Calculations on GeSi₂N₄ [No. 6] (-2% uniaxial deformation along [010]) with HSE06+D3(BJ) yield a computed band gap of 5.5 eV.

Calculations on W2STe3 [P-3m1] with DFT-r2SCAN (remark: doubtful: the gap is so narrow that the bands may be crossed or inverted) yield a computed band gap of 0.1 eV.

With DFT-PBE, we obtain for Cd₃SnSe₂Te₂ [No. 47] (lattice parameters set to Pb₃SnSe₂Te₂ values) a computed band gap of 0.0 eV.

Calculations on GaAlO3 [Cm] (+1.6% biaxial strain in the (001) plane, other dimensions held) with HSE06@PBE yield a computed band gap of 4.5 eV. When GaAlO3 (alloy, R-3c) is measured, the band gap is 6.45 eV (film, XPS energy-loss onset).